2H-WSSe (space group P6$_3$mc), nanosheet, 1 layer; GLLB-SC; direction-averaged hole mass m$_h$ (harmonic mean): 0.462 m_0
2H-WS2 (space group P63/mmc); rev-vdW-DF2; direction-averaged hole mass m$_h$ (harmonic mean): 0.687 m_0; vs experimental value: WS2 (single layer, P63/mmc): hole mass 0.4 m_e (monolayer, film, 110 K, ARPES)